First-principles data

At the DFT-PBE level, Rb2NiBi2 (Cmcm) shows an enthalpy of formation of -0.21 eV atom⁻¹.
At the MACE-MPA-0 (machine-learned potential) level, Hf3V3Al6C10 (P-3m1) (-2.25% equibiaxial strain in (0001)) shows an average volume per atom of 10.8 Å³ per atom.
At the DFT-PBEsol level, MnFePd3Ni3 (Pmmm) (uniaxial [010] strain of +2.4%, laterally clamped) shows a magnetic moment per atom of 1.23 Bohr magnetons per atom.
According to DFT (LDA), ordered Si0.5Ge0.5 (Ama2) (+0.8% [100] uniaxial strain) has an average volume per atom of 20.7 Å³ per atom.
According to r2SCAN+rVV10, sodium zinc fluoride (Pnma) (-3% equibiaxial strain in (001)) has a calculated minimum direct band gap of 4.609 eV.
According to DFT-PBEsol, Mo3B (Cmcm) has a near-Fermi-level density of states (DOS, window half-width ≈ 0.2 eV) of 0.668 states/eV per atom.
Experimentally, Ge2SSe (alloy, Pnma) has a band gap of 1.38 eV (polarised absorption and photoreflectance). At the HSE06@PBE level, Ge2SSe (Pmn21) shows a calculated band gap Eg of 1.24 eV.
At the DFT-PBE level, Ba2TiPbO6 (P4mm) shows an enthalpy of formation of -2.38 eV atom⁻¹.